Relaxed structures from a DFT study of interstitial Ag in Ga2O3 (R-3c)

They can include metastable forms and reference structures, such as a clean host or a free molecule. Learned potentials proposed many of the starting structures, and made any amorphous part.

A periodic cell (AgGa32O48, charge +3, net moment 2 μB), relaxed in HSE06 with forces of up to 0.13 eV/Å left:
81
Lattice="-4.9855 -8.6352 0 -9.971 0 0 -4.9855 -2.8784 -8.9624" pbc="T T T"
Ga -17.48 -10.071 -8.832
Ga -14.981 -8.615 -8.693
Ga -10.021 -8.636 -8.692
Ga -12.481 -4.328 -8.692
Ga -7.508 -4.314 -8.687
O -11.765 -8.791 -7.952
O -14.247 -7.026 -7.951
O -11.473 -5.761 -7.951
O -14.048 -10.103 -7.944
O -9.198 -7.083 -7.942
O -6.528 -5.758 -7.884
O -14.236 -4.389 -7.942
O -9.246 -4.44 -7.882
O -6.749 -2.743 -7.883
O -9.06 -10.014 -7.753
O -16.654 -8.755 -7.753
O -11.768 -2.806 -7.751
Ga -12.495 -7.193 -7.339
Ga -7.511 -7.176 -7.032
Ga -9.985 -2.882 -7.031
Ga -5.029 -2.884 -7.031
Ga -12.484 -10.124 -6.511
Ga -15.037 -5.736 -6.511
Ga -9.96 -5.72 -6.511
Ga -17.478 -10.073 -6.232
O -13.405 -8.56 -5.879
O -10.851 -7.301 -5.878
O -13.222 -5.719 -5.88
O -15.735 -10.24 -5.582
O -10.797 -10.185 -5.598
O -8.234 -8.481 -5.582
O -15.932 -7.167 -5.597
O -8.26 -5.891 -5.642
O -10.753 -4.231 -5.598
O -5.77 -4.181 -5.643
O -13.511 -2.862 -5.582
O -8.495 -2.876 -5.641
Ga -15.026 -8.651 -4.812
Ga -9.963 -8.658 -4.811
Ga -12.491 -4.27 -4.811
Ga -7.509 -4.315 -4.84
Ag -12.492 -7.192 -4.682
Ga -7.521 -7.184 -4.207
Ga -9.986 -2.867 -4.207
Ga -5.017 -2.891 -4.207
O -6.515 -8.622 -3.391
O -9.287 -7.33 -3.384
O -6.795 -5.62 -3.398
O -8.997 -4.278 -3.399
O -4.005 -4.348 -3.387
O -11.734 -3.018 -3.39
O -6.731 -3.04 -3.396
O -9.231 -1.263 -3.386
O -4.274 -1.3 -3.391
O -11.583 -8.624 -3.319
O -14.188 -7.263 -3.322
O -11.708 -5.689 -3.32
Ga -9.915 -5.703 -2.592
Ga -5.101 -5.705 -2.591
Ga -7.509 -1.534 -2.59
Ga -2.523 -1.435 -2.576
Ga -12.494 -7.193 -2.286
Ga -7.507 -4.315 -1.985
Ga -15.052 -8.656 -1.947
Ga -9.949 -8.677 -1.947
Ga -12.481 -4.246 -1.948
O -8.24 -8.768 -1.164
O -13.251 -8.602 -1.152
O -5.755 -7.048 -1.163
O -13.335 -5.833 -1.152
O -8.517 -5.763 -1.171
O -10.75 -4.468 -1.163
O -5.75 -4.465 -1.171
O -8.259 -2.72 -1.172
O -3.289 -2.726 -1.164
O -10.997 -1.455 -1.163
O -6.02 -1.429 -1.159
O -10.899 -7.147 -1.15
Ga -7.51 -7.202 -0.358
Ga -10.008 -2.869 -0.357
Ga -5.007 -2.873 -0.356

A periodic cell (AgGa32O48, charge +2, net moment 1 μB), relaxed in HSE06:
81
Lattice="-4.9855 -8.6352 0 -9.971 0 0 -4.9855 -2.8784 -8.9624" pbc="T T T"
Ga -9.975 -8.665 -8.683
Ga -12.467 -4.309 -8.682
Ga -7.452 -4.308 -8.694
Ga -14.94 -8.624 -8.441
O -9.144 -7.075 -7.973
O -9.229 -4.383 -7.954
O -11.484 -5.797 -7.938
O -6.466 -5.737 -7.864
O -13.952 -10.076 -7.789
O -8.988 -10.075 -7.827
O -16.692 -8.782 -7.79
O -11.69 -8.766 -7.831
O -14.176 -7.045 -7.784
O -14.173 -4.448 -7.833
O -11.711 -2.765 -7.821
O -6.724 -2.753 -7.837
Ga -12.441 -7.205 -7.007
Ga -7.432 -7.182 -7.049
Ga -9.975 -2.867 -7.022
Ga -4.979 -2.886 -7.035
Ga -9.906 -5.765 -6.856
Ga -17.456 -10.069 -6.406
Ga -12.464 -10.088 -6.412
Ga -14.918 -5.758 -6.414
O -8.131 -5.826 -5.776
O -10.873 -7.246 -5.692
O -10.792 -4.227 -5.654
O -15.705 -10.219 -5.596
O -10.744 -10.242 -5.603
O -13.201 -8.507 -5.58
O -8.236 -8.482 -5.585
O -15.908 -7.207 -5.605
O -13.173 -5.902 -5.557
O -5.684 -4.192 -5.614
O -8.481 -2.907 -5.58
O -13.457 -2.848 -5.589
Ga -9.968 -8.723 -4.804
Ga -14.946 -8.643 -4.779
Ga -12.541 -4.276 -4.758
Ga -7.392 -4.296 -4.838
Ag -9.973 -5.76 -4.481
Ga -7.4 -7.24 -4.203
Ga -4.996 -2.875 -4.183
Ga -9.973 -2.795 -4.158
Ga -12.55 -7.221 -4.122
O -6.485 -8.668 -3.373
O -11.46 -8.609 -3.382
O -6.767 -5.615 -3.404
O -4.033 -4.31 -3.356
O -11.705 -3.035 -3.376
O -6.741 -3.01 -3.381
O -9.198 -1.276 -3.358
O -4.237 -1.298 -3.366
O -14.257 -7.325 -3.347
O -9.149 -7.289 -3.306
O -9.067 -4.273 -3.272
O -11.811 -5.69 -3.184
Ga -2.485 -1.447 -2.556
Ga -5.022 -5.758 -2.546
Ga -7.477 -1.428 -2.55
Ga -10.031 -5.751 -2.106
Ga -7.498 -4.311 -1.954
Ga -14.962 -8.631 -1.926
Ga -9.966 -8.649 -1.94
Ga -12.508 -4.335 -1.911
O -5.764 -4.471 -1.177
O -3.248 -2.735 -1.171
O -5.988 -1.44 -1.173
O -13.216 -8.763 -1.125
O -8.229 -8.751 -1.141
O -5.767 -7.068 -1.128
O -13.475 -5.779 -1.097
O -8.25 -2.751 -1.13
O -10.952 -1.442 -1.134
O -10.71 -7.132 -1.008
O -8.455 -5.718 -1.023
O -10.796 -4.441 -0.989
Ga -5 -2.892 -0.52
Ga -12.487 -7.208 -0.268
Ga -7.473 -7.207 -0.28
Ga -9.965 -2.851 -0.277

A periodic cell (AgGa32O48, charge +1), relaxed in HSE06 with forces of up to 0.30 eV/Å left:
81
Lattice="-4.9855 -8.6352 0 -9.971 0 0 -4.9855 -2.8784 -8.9624" pbc="T T T"
Ga -9.983 -8.658 -8.688
Ga -12.479 -4.304 -8.682
Ga -7.462 -4.319 -8.68
Ga -14.956 -8.64 -8.482
O -11.516 -5.808 -7.951
O -11.707 -8.791 -7.857
O -9.175 -7.071 -7.943
O -6.471 -5.746 -7.867
O -9.241 -4.415 -7.937
O -11.734 -2.736 -7.858
O -13.972 -10.094 -7.794
O -9.002 -10.065 -7.83
O -16.706 -8.765 -7.795
O -14.194 -7.059 -7.801
O -14.187 -4.441 -7.827
O -6.727 -2.765 -7.824
Ga -12.462 -7.233 -7.02
Ga -7.456 -7.175 -7.035
Ga -10.006 -2.879 -7.023
Ga -4.982 -2.878 -7.023
Ga -9.996 -5.771 -6.809
Ga -17.459 -10.058 -6.409
Ga -12.471 -10.101 -6.411
Ga -14.935 -5.758 -6.418
O -8.107 -5.83 -5.755
O -10.842 -4.149 -5.753
O -10.954 -7.286 -5.712
O -15.713 -10.195 -5.592
O -10.745 -10.234 -5.6
O -13.224 -8.524 -5.598
O -8.248 -8.477 -5.581
O -15.915 -7.204 -5.597
O -13.192 -5.897 -5.584
O -5.692 -4.19 -5.604
O -8.483 -2.912 -5.57
O -13.46 -2.843 -5.599
Ga -9.982 -8.693 -4.784
Ga -14.948 -8.632 -4.776
Ga -12.514 -4.282 -4.794
Ga -7.394 -4.288 -4.795
Ag -9.882 -5.701 -4.479
Ga -12.513 -7.215 -4.173
Ga -7.421 -7.246 -4.179
Ga -4.977 -2.874 -4.185
Ga -9.959 -2.797 -4.158
O -6.476 -8.67 -3.361
O -11.463 -8.613 -3.379
O -14.232 -7.317 -3.362
O -6.764 -5.62 -3.388
O -4.017 -4.319 -3.368
O -11.695 -3.036 -3.382
O -6.705 -2.995 -3.368
O -9.189 -1.265 -3.358
O -4.22 -1.326 -3.362
O -9.125 -7.393 -3.236
O -11.787 -5.679 -3.242
O -9.001 -4.173 -3.189
Ga -5.01 -5.759 -2.554
Ga -2.478 -1.456 -2.546
Ga -7.466 -1.422 -2.546
Ga -9.997 -5.771 -2.151
Ga -9.94 -8.653 -1.936
Ga -14.954 -8.634 -1.938
Ga -12.49 -4.343 -1.941
Ga -7.496 -4.29 -1.93
O -5.754 -4.465 -1.169
O -3.237 -2.756 -1.164
O -5.972 -1.432 -1.162
O -13.217 -8.753 -1.132
O -8.212 -8.784 -1.1
O -5.761 -7.074 -1.135
O -13.468 -5.774 -1.106
O -8.235 -2.722 -1.097
O -10.941 -1.45 -1.136
O -10.711 -7.12 -1.017
O -8.446 -5.728 -1.022
O -10.783 -4.455 -1.014
Ga -4.987 -2.885 -0.478
Ga -12.488 -7.202 -0.275
Ga -7.47 -7.217 -0.277
Ga -9.966 -2.864 -0.283

A periodic cell (AgGa32O48, net moment 1 μB), relaxed in HSE06:
81
Lattice="-4.9855 -8.6352 0 -9.971 0 0 -4.9855 -2.8784 -8.9624" pbc="T T T"
Ga -14.968 -8.644 -8.676
Ga -12.443 -4.312 -8.685
Ga -7.479 -4.295 -8.646
Ga -9.972 -8.623 -8.484
O -6.522 -5.839 -7.988
O -14.154 -7.063 -7.929
O -14.203 -4.424 -7.939
O -6.765 -2.679 -7.892
O -8.985 -10.077 -7.776
O -14.001 -10.048 -7.829
O -16.691 -8.773 -7.834
O -11.72 -8.732 -7.794
O -9.211 -7.041 -7.787
O -11.468 -5.732 -7.848
O -9.202 -4.422 -7.809
O -11.723 -2.753 -7.821
Ga -12.45 -7.157 -7.002
Ga -7.474 -7.212 -7.003
Ga -5.027 -2.871 -7.039
Ga -9.987 -2.847 -7.02
Ga -14.971 -5.789 -6.776
Ga -17.476 -10.081 -6.385
Ga -12.475 -10.026 -6.428
Ga -9.967 -5.731 -6.405
O -6.016 -4.167 -6.021
O -15.929 -7.238 -5.679
O -13.182 -5.857 -5.655
O -15.749 -10.199 -5.59
O -10.736 -10.18 -5.58
O -13.237 -8.473 -5.585
O -8.253 -8.499 -5.579
O -10.951 -7.169 -5.594
O -8.229 -5.885 -5.563
O -10.717 -4.169 -5.592
O -13.492 -2.901 -5.556
O -8.515 -2.786 -5.612
Ga -7.581 -4.216 -4.874
Ga -14.972 -8.64 -4.785
Ga -9.996 -8.593 -4.775
Ga -12.422 -4.294 -4.748
Ag -5.194 -5.358 -4.458
Ga -12.461 -7.194 -4.17
Ga -9.988 -2.84 -4.176
Ga -7.537 -7.211 -4.14
Ga -4.929 -2.729 -4.104
O -11.484 -8.639 -3.362
O -6.481 -8.617 -3.365
O -9.267 -7.302 -3.352
O -11.727 -5.611 -3.363
O -8.988 -4.296 -3.39
O -6.695 -3.041 -3.412
O -9.204 -1.296 -3.358
O -14.164 -7.33 -3.282
O -11.677 -2.961 -3.341
O -4.195 -1.216 -3.332
O -3.917 -4.153 -3.184
O -6.823 -5.801 -3.072
Ga -9.984 -5.733 -2.555
Ga -7.462 -1.449 -2.557
Ga -2.472 -1.403 -2.513
Ga -4.952 -5.834 -2.172
Ga -14.923 -8.647 -1.941
Ga -9.975 -8.607 -1.923
Ga -7.474 -4.354 -1.945
Ga -12.456 -4.276 -1.892
O -10.715 -4.451 -1.168
O -8.206 -2.756 -1.177
O -13.193 -8.767 -1.109
O -8.235 -8.738 -1.126
O -10.749 -7.063 -1.115
O -8.494 -5.754 -1.081
O -3.243 -2.699 -1.079
O -10.946 -1.416 -1.139
O -5.949 -1.442 -1.129
O -5.687 -7.127 -0.977
O -13.408 -5.726 -1.001
O -5.751 -4.452 -1.03
Ga -9.955 -2.87 -0.464
Ga -12.45 -7.21 -0.256
Ga -7.495 -7.184 -0.296
Ga -4.972 -2.86 -0.274

A periodic cell (AgGa32O48, charge -1), relaxed in HSE06 with forces of up to 0.12 eV/Å left:
81
Lattice="-4.9855 -8.6352 0 -9.971 0 0 -4.9855 -2.8784 -8.9624" pbc="T T T"
Ga -14.96 -8.648 -8.679
Ga -12.428 -4.326 -8.651
Ga -9.986 -8.616 -8.509
Ga -7.346 -4.304 -8.441
O -6.52 -6.068 -8.126
O -11.76 -11.128 -7.997
O -14.139 -7.087 -7.899
O -14.166 -4.428 -7.928
O -8.991 -10.071 -7.77
O -14.032 -10.041 -7.822
O -16.676 -8.813 -7.806
O -11.724 -8.657 -7.793
O -9.212 -7.052 -7.778
O -11.441 -5.717 -7.8
O -9.146 -4.422 -7.776
O -11.714 -2.759 -7.809
Ga -7.496 -7.275 -6.985
Ga -12.449 -7.128 -6.975
Ga -9.976 -2.851 -7.009
Ga -5.032 -2.863 -7.036
Ga -15.027 -5.802 -6.837
O -6.296 -4.251 -6.631
Ga -12.488 -9.989 -6.498
Ga -17.467 -10.115 -6.361
Ga -9.967 -5.748 -6.378
O -15.735 -10.206 -5.565
O -10.768 -10.211 -5.606
O -13.24 -8.48 -5.566
O -8.248 -8.534 -5.564
O -15.938 -7.243 -5.639
O -10.938 -7.197 -5.576
O -13.191 -5.87 -5.602
O -8.239 -5.924 -5.567
O -10.711 -4.173 -5.574
O -13.468 -2.918 -5.589
O -8.491 -2.773 -5.608
Ga -7.458 -4.216 -5.042
Ga -14.971 -8.646 -4.767
Ga -9.992 -8.647 -4.762
Ga -12.438 -4.291 -4.713
Ag -5.312 -5.227 -4.601
Ga -12.464 -7.178 -4.169
Ga -9.955 -2.863 -4.157
Ga -7.513 -7.189 -4.11
Ga -5.071 -2.828 -4.079
O -9.249 -7.316 -3.361
O -11.686 -5.628 -3.375
O -8.963 -4.307 -3.388
O -11.489 -8.611 -3.344
O -6.495 -8.633 -3.34
O -14.182 -7.29 -3.306
O -11.668 -2.955 -3.323
O -9.231 -1.28 -3.327
O -4.247 -1.29 -3.347
O -6.746 -2.887 -3.171
O -3.868 -4.273 -3.127
O -6.761 -5.864 -2.973
Ga -9.957 -5.731 -2.582
Ga -7.503 -1.362 -2.485
Ga -2.519 -1.417 -2.467
Ga -4.912 -5.78 -2.232
Ga -7.448 -4.303 -1.996
Ga -14.959 -8.619 -1.937
Ga -9.981 -8.606 -1.917
Ga -12.441 -4.275 -1.845
O -8.249 -8.714 -1.178
O -10.683 -4.477 -1.208
O -13.214 -8.743 -1.107
O -10.748 -7.061 -1.107
O -8.487 -5.724 -1.087
O -8.22 -2.752 -1.106
O -3.233 -2.689 -1.075
O -10.952 -1.399 -1.081
O -5.644 -7.084 -0.996
O -13.385 -5.735 -0.98
O -5.722 -4.423 -1.023
O -5.932 -1.387 -1.028
Ga -9.959 -2.89 -0.496
Ga -7.485 -7.161 -0.408
Ga -4.937 -2.837 -0.263
Ga -12.442 -7.21 -0.233

A periodic cell (AgGa32O48, charge +5), relaxed in DD-RSH-CAM with forces of up to 0.33 eV/Å left:
81
Lattice="-4.9855 -8.6352 0 -9.971 0 0 -4.9855 -2.8784 -8.9624" pbc="T T T"
Ga -17.479 -10.069 -8.815
Ga -14.99 -8.63 -8.703
Ga -10.003 -8.636 -8.702
Ga -12.49 -4.311 -8.702
Ga -7.509 -4.314 -8.666
O -11.747 -8.796 -7.958
O -14.259 -7.04 -7.959
O -11.481 -5.742 -7.959
O -14.025 -10.066 -7.888
O -9.244 -7.081 -7.885
O -6.535 -5.776 -7.887
O -14.214 -4.43 -7.885
O -9.261 -4.425 -7.885
O -6.73 -2.739 -7.888
O -9.06 -10.023 -7.766
O -16.662 -8.749 -7.766
O -11.76 -2.8 -7.763
Ga -12.496 -7.192 -7.461
Ga -7.527 -7.182 -7.022
Ga -9.982 -2.864 -7.022
Ga -5.016 -2.896 -7.022
Ga -12.456 -10.142 -6.521
Ga -15.067 -5.75 -6.519
Ga -9.959 -5.687 -6.519
Ga -17.479 -10.073 -6.233
O -13.351 -8.482 -5.81
O -10.942 -7.291 -5.804
O -13.183 -5.804 -5.807
O -15.739 -10.238 -5.574
O -10.785 -10.18 -5.597
O -8.235 -8.486 -5.573
O -15.933 -7.18 -5.596
O -8.273 -5.893 -5.638
O -10.764 -4.224 -5.596
O -5.763 -4.19 -5.639
O -13.507 -2.86 -5.573
O -8.491 -2.864 -5.638
Ga -15.067 -8.665 -4.79
Ga -9.931 -8.687 -4.79
Ga -7.509 -4.315 -4.843
Ga -12.482 -4.227 -4.79
Ag -12.492 -7.193 -4.688
Ga -7.518 -7.173 -4.208
Ga -9.979 -2.875 -4.207
Ga -5.028 -2.894 -4.207
O -11.693 -8.553 -3.447
O -6.5 -8.61 -3.371
O -9.284 -7.354 -3.373
O -14.071 -7.206 -3.449
O -11.716 -5.821 -3.445
O -6.781 -5.616 -3.401
O -9 -4.292 -3.402
O -3.986 -4.334 -3.376
O -11.732 -3.036 -3.37
O -6.742 -3.03 -3.399
O -9.253 -1.254 -3.375
O -4.292 -1.294 -3.37
Ga -9.895 -5.725 -2.595
Ga -5.092 -5.678 -2.593
Ga -7.536 -1.54 -2.592
Ga -2.524 -1.435 -2.564
Ga -12.493 -7.194 -2.242
Ga -7.508 -4.315 -2.005
Ga -15.07 -8.704 -1.912
Ga -9.899 -8.668 -1.913
Ga -12.514 -4.208 -1.913
O -13.267 -8.596 -1.172
O -10.896 -7.164 -1.17
O -5.713 -7.044 -1.21
O -13.319 -5.824 -1.173
O -8.51 -5.768 -1.165
O -10.768 -4.505 -1.212
O -5.749 -4.457 -1.164
O -8.266 -2.723 -1.165
O -6.043 -1.396 -1.209
O -8.211 -8.761 -1.144
O -3.31 -2.705 -1.143
O -11.006 -1.484 -1.143
Ga -7.479 -7.193 -0.364
Ga -10.015 -2.901 -0.364
Ga -5.031 -2.852 -0.363

A periodic cell (AgGa32O48, charge +4, net moment 1 μB), relaxed in DD-RSH-CAM with forces of up to 0.19 eV/Å left:
81
Lattice="-4.9855 -8.6352 0 -9.971 0 0 -4.9855 -2.8784 -8.9624" pbc="T T T"
Ga -17.493 -10.07 -8.831
Ga -15.003 -8.638 -8.714
Ga -10.025 -8.649 -8.708
Ga -12.467 -4.328 -8.69
Ga -7.524 -4.315 -8.678
O -11.759 -8.807 -7.962
O -14.273 -7.043 -7.968
O -14.036 -10.076 -7.903
O -9.24 -7.094 -7.911
O -11.492 -5.776 -7.925
O -6.551 -5.774 -7.895
O -14.226 -4.405 -7.924
O -9.256 -4.441 -7.858
O -6.748 -2.74 -7.891
O -9.074 -10.016 -7.776
O -16.681 -8.746 -7.768
O -11.767 -2.795 -7.755
Ga -12.518 -7.221 -7.421
Ga -7.547 -7.184 -7.026
Ga -9.986 -2.87 -7.027
Ga -5.03 -2.878 -7.034
Ga -12.475 -10.117 -6.517
Ga -15.129 -5.728 -6.54
Ga -9.98 -5.704 -6.497
Ga -17.477 -10.047 -6.227
O -13.276 -5.576 -5.959
O -13.349 -8.46 -5.831
O -10.933 -7.271 -5.799
O -5.788 -4.162 -5.656
O -15.735 -10.22 -5.574
O -10.802 -10.166 -5.59
O -8.254 -8.474 -5.573
O -15.941 -7.172 -5.603
O -8.272 -5.889 -5.644
O -10.763 -4.21 -5.59
O -8.498 -2.852 -5.635
O -13.516 -2.828 -5.585
Ga -9.968 -8.662 -4.762
Ga -15.032 -8.646 -4.803
Ga -7.516 -4.309 -4.842
Ga -12.48 -4.18 -4.785
Ag -12.502 -7.141 -4.69
Ga -7.515 -7.18 -4.207
Ga -9.967 -2.858 -4.203
Ga -5.024 -2.882 -4.213
O -6.485 -8.615 -3.38
O -9.264 -7.341 -3.382
O -14.078 -7.216 -3.445
O -11.7 -5.791 -3.421
O -6.766 -5.623 -3.407
O -8.991 -4.289 -3.408
O -3.983 -4.335 -3.395
O -6.727 -3.054 -3.394
O -11.72 -3.026 -3.372
O -9.222 -1.251 -3.376
O -4.255 -1.318 -3.378
O -11.519 -8.677 -3.219
Ga -9.893 -5.726 -2.604
Ga -5.069 -5.702 -2.599
Ga -7.493 -1.556 -2.578
Ga -2.521 -1.432 -2.558
Ga -12.447 -7.245 -2.282
Ga -7.493 -4.33 -2.005
Ga -15.053 -8.702 -1.92
Ga -9.964 -8.717 -1.93
Ga -12.501 -4.234 -1.926
O -8.244 -8.778 -1.153
O -13.263 -8.596 -1.155
O -5.729 -7.06 -1.203
O -13.317 -5.849 -1.207
O -8.506 -5.771 -1.175
O -10.759 -4.497 -1.21
O -5.736 -4.483 -1.169
O -8.259 -2.737 -1.172
O -11.003 -1.479 -1.15
O -10.884 -7.148 -1.133
O -3.295 -2.73 -1.141
O -6.017 -1.463 -1.107
Ga -7.505 -7.212 -0.372
Ga -10.004 -2.898 -0.378
Ga -5.01 -2.892 -0.332

A periodic cell (AgGa32O48, charge +3, net moment 2 μB), relaxed in DD-RSH-CAM with forces of up to 0.14 eV/Å left:
81
Lattice="-4.9855 -8.6352 0 -9.971 0 0 -4.9855 -2.8784 -8.9624" pbc="T T T"
Ga -17.479 -10.071 -8.835
Ga -14.984 -8.611 -8.699
Ga -10.021 -8.64 -8.698
Ga -12.477 -4.326 -8.698
Ga -7.508 -4.314 -8.69
O -11.765 -8.788 -7.954
O -14.243 -7.026 -7.953
O -11.476 -5.762 -7.954
O -14.047 -10.096 -7.94
O -9.204 -7.085 -7.938
O -6.526 -5.756 -7.881
O -14.23 -4.394 -7.939
O -9.247 -4.442 -7.879
O -6.751 -2.741 -7.88
O -9.057 -10.02 -7.763
O -16.661 -8.753 -7.762
O -11.763 -2.8 -7.76
Ga -12.495 -7.192 -7.342
Ga -7.513 -7.177 -7.032
Ga -9.985 -2.879 -7.032
Ga -5.026 -2.886 -7.031
Ga -12.481 -10.125 -6.513
Ga -15.04 -5.739 -6.513
Ga -9.962 -5.717 -6.513
Ga -17.479 -10.073 -6.234
O -13.399 -8.561 -5.867
O -10.854 -7.294 -5.865
O -13.227 -5.726 -5.867
O -15.739 -10.238 -5.581
O -10.791 -10.181 -5.601
O -8.235 -8.485 -5.581
O -15.931 -7.174 -5.6
O -8.258 -5.891 -5.647
O -10.759 -4.229 -5.601
O -5.771 -4.179 -5.648
O -13.507 -2.861 -5.581
O -8.496 -2.877 -5.647
Ga -15.027 -8.655 -4.804
Ga -9.96 -8.657 -4.803
Ga -12.493 -4.269 -4.804
Ga -7.508 -4.315 -4.839
Ag -12.493 -7.193 -4.676
Ga -7.519 -7.183 -4.213
Ga -9.987 -2.87 -4.213
Ga -5.019 -2.889 -4.214
O -6.515 -8.622 -3.391
O -9.279 -7.331 -3.384
O -6.789 -5.619 -3.402
O -8.999 -4.283 -3.403
O -4.008 -4.34 -3.387
O -11.735 -3.018 -3.39
O -6.734 -3.036 -3.4
O -9.236 -1.269 -3.386
O -4.274 -1.299 -3.39
O -11.588 -8.621 -3.306
O -14.183 -7.261 -3.308
O -11.709 -5.695 -3.307
Ga -9.917 -5.706 -2.59
Ga -5.097 -5.705 -2.588
Ga -7.51 -1.531 -2.587
Ga -2.523 -1.435 -2.568
Ga -12.494 -7.193 -2.286
Ga -9.956 -8.678 -1.952
Ga -15.05 -8.65 -1.952
Ga -12.477 -4.252 -1.953
Ga -7.508 -4.315 -1.997
O -8.246 -8.77 -1.162
O -13.249 -8.596 -1.155
O -10.906 -7.149 -1.153
O -5.762 -7.048 -1.161
O -13.33 -5.839 -1.155
O -8.518 -5.761 -1.175
O -10.747 -4.463 -1.161
O -5.752 -4.468 -1.175
O -8.257 -2.72 -1.175
O -3.284 -2.73 -1.162
O -10.996 -1.449 -1.161
O -6.016 -1.436 -1.158
Ga -7.516 -7.202 -0.355
Ga -10.004 -2.865 -0.354
Ga -5.005 -2.879 -0.354

A periodic cell (AgGa32O48, charge +2, net moment 1 μB), relaxed in DD-RSH-CAM:
81
Lattice="-4.9855 -8.6352 0 -9.971 0 0 -4.9855 -2.8784 -8.9624" pbc="T T T"
Ga -9.975 -8.665 -8.689
Ga -12.467 -4.309 -8.686
Ga -7.453 -4.308 -8.698
Ga -14.94 -8.624 -8.444
O -9.149 -7.074 -7.968
O -11.481 -5.794 -7.935
O -6.467 -5.74 -7.865
O -9.227 -4.388 -7.948
O -13.953 -10.075 -7.787
O -8.987 -10.075 -7.829
O -16.691 -8.78 -7.788
O -11.691 -8.764 -7.832
O -14.177 -7.047 -7.781
O -14.175 -4.449 -7.834
O -11.708 -2.764 -7.823
O -6.724 -2.752 -7.838
Ga -12.44 -7.203 -7
Ga -7.434 -7.182 -7.042
Ga -9.973 -2.867 -7.016
Ga -4.978 -2.885 -7.031
Ga -9.907 -5.765 -6.858
Ga -17.455 -10.071 -6.411
Ga -12.464 -10.087 -6.417
Ga -14.919 -5.759 -6.419
O -8.135 -5.829 -5.772
O -10.871 -7.237 -5.686
O -15.703 -10.22 -5.594
O -10.743 -10.24 -5.604
O -13.201 -8.505 -5.578
O -8.235 -8.485 -5.583
O -15.91 -7.207 -5.602
O -13.175 -5.901 -5.555
O -10.786 -4.232 -5.649
O -5.685 -4.191 -5.615
O -8.478 -2.906 -5.579
O -13.457 -2.849 -5.59
Ga -9.969 -8.722 -4.801
Ga -14.946 -8.643 -4.772
Ga -12.541 -4.274 -4.756
Ga -7.389 -4.297 -4.836
Ag -9.973 -5.76 -4.481
Ga -7.401 -7.241 -4.205
Ga -4.996 -2.874 -4.189
Ga -9.972 -2.796 -4.161
Ga -12.553 -7.22 -4.124
O -6.485 -8.667 -3.371
O -11.463 -8.61 -3.382
O -6.765 -5.616 -3.405
O -4.032 -4.309 -3.359
O -11.706 -3.031 -3.379
O -6.741 -3.011 -3.382
O -9.199 -1.277 -3.357
O -4.238 -1.296 -3.368
O -14.257 -7.326 -3.345
O -9.155 -7.283 -3.312
O -9.07 -4.281 -3.278
O -11.807 -5.687 -3.188
Ga -2.486 -1.446 -2.551
Ga -5.021 -5.757 -2.542
Ga -7.478 -1.429 -2.544
Ga -10.031 -5.751 -2.104
Ga -7.499 -4.312 -1.961
Ga -14.963 -8.632 -1.93
Ga -9.968 -8.648 -1.946
Ga -12.506 -4.335 -1.919
O -5.763 -4.469 -1.18
O -3.249 -2.737 -1.173
O -5.987 -1.441 -1.175
O -13.216 -8.764 -1.124
O -8.232 -8.752 -1.139
O -5.766 -7.068 -1.127
O -13.474 -5.777 -1.096
O -8.249 -2.753 -1.129
O -10.953 -1.441 -1.132
O -10.712 -7.127 -1.014
O -8.459 -5.721 -1.026
O -10.79 -4.442 -0.994
Ga -5 -2.892 -0.518
Ga -12.487 -7.209 -0.264
Ga -7.473 -7.207 -0.275
Ga -9.966 -2.851 -0.272

A periodic cell (AgGa32O48, charge +1), relaxed in DD-RSH-CAM:
81
Lattice="-4.9855 -8.6352 0 -9.971 0 0 -4.9855 -2.8784 -8.9624" pbc="T T T"
Ga -9.98 -8.657 -8.69
Ga -12.48 -4.305 -8.685
Ga -7.463 -4.317 -8.683
Ga -14.956 -8.639 -8.478
O -11.709 -8.789 -7.859
O -9.183 -7.067 -7.936
O -11.51 -5.803 -7.945
O -6.472 -5.748 -7.867
O -9.24 -4.421 -7.932
O -11.731 -2.735 -7.86
O -13.973 -10.093 -7.791
O -9 -10.066 -7.832
O -16.705 -8.763 -7.791
O -14.194 -7.059 -7.796
O -14.189 -4.442 -7.83
O -6.727 -2.762 -7.827
Ga -12.46 -7.232 -7.014
Ga -7.458 -7.172 -7.025
Ga -10.006 -2.881 -7.014
Ga -4.982 -2.878 -7.021
Ga -9.996 -5.769 -6.802
Ga -17.458 -10.058 -6.412
Ga -12.472 -10.099 -6.414
Ga -14.935 -5.758 -6.419
O -10.84 -4.148 -5.752
O -10.956 -7.288 -5.714
O -8.109 -5.836 -5.749
O -15.712 -10.195 -5.588
O -10.744 -10.234 -5.602
O -13.226 -8.523 -5.597
O -8.246 -8.482 -5.578
O -15.914 -7.205 -5.594
O -13.194 -5.895 -5.581
O -5.693 -4.189 -5.606
O -8.478 -2.911 -5.568
O -13.46 -2.844 -5.601
Ga -9.984 -8.694 -4.784
Ga -14.948 -8.632 -4.771
Ga -12.512 -4.279 -4.795
Ga -7.392 -4.293 -4.796
Ag -9.897 -5.71 -4.479
Ga -12.515 -7.213 -4.174
Ga -7.422 -7.248 -4.178
Ga -4.976 -2.874 -4.19
Ga -9.954 -2.798 -4.157
O -6.476 -8.669 -3.359
O -11.466 -8.615 -3.382
O -14.232 -7.318 -3.36
O -6.759 -5.622 -3.39
O -4.016 -4.317 -3.37
O -11.694 -3.032 -3.385
O -6.704 -2.996 -3.371
O -9.189 -1.266 -3.356
O -4.221 -1.326 -3.364
O -9.126 -7.395 -3.237
O -11.789 -5.677 -3.24
O -8.997 -4.177 -3.193
Ga -5.009 -5.758 -2.551
Ga -2.478 -1.457 -2.544
Ga -7.465 -1.423 -2.545
Ga -9.996 -5.769 -2.158
Ga -14.954 -8.634 -1.941
Ga -9.939 -8.65 -1.944
Ga -12.488 -4.343 -1.948
Ga -7.498 -4.291 -1.939
O -5.754 -4.463 -1.173
O -3.239 -2.757 -1.168
O -5.97 -1.432 -1.166
O -13.217 -8.756 -1.13
O -8.214 -8.784 -1.098
O -5.758 -7.073 -1.133
O -13.467 -5.771 -1.103
O -8.234 -2.724 -1.096
O -10.943 -1.449 -1.133
O -10.712 -7.112 -1.025
O -8.452 -5.732 -1.028
O -10.776 -4.457 -1.02
Ga -4.988 -2.885 -0.482
Ga -12.487 -7.204 -0.272
Ga -7.469 -7.214 -0.274
Ga -9.968 -2.864 -0.279
